Benchmark for AgSnF6 (P-1)

### Volume
| source | value | notes |
|---|---|---|
| PET-MAD-S 1.6 (machine-learned potential) | 14.6 Å³/atom | calculated |
| PET-OMAD-S (machine-learned potential) | 15.34 Å³/atom | calculated |
| HSE06 | 16.34 Å³/atom | calculated |
| HSEsol | 15.28 Å³/atom | calculated |
| SevenNet-l3i5 (machine-learned potential) | 16.36 Å³/atom | calculated |
| PBE | 16.5 Å³/atom | calculated |
| MACE-MPA-0 (machine-learned potential) | 16.75 Å³/atom | calculated |
| PBEsol | 15.02 Å³/atom | calculated |
| r2SCAN | 14.53 Å³/atom | calculated |
| LDA | 13.36 Å³/atom | calculated |
| r2SCAN+rVV10 | 13.87 Å³/atom | calculated |
| expt. | 14.73 Å³/atom | diffraction |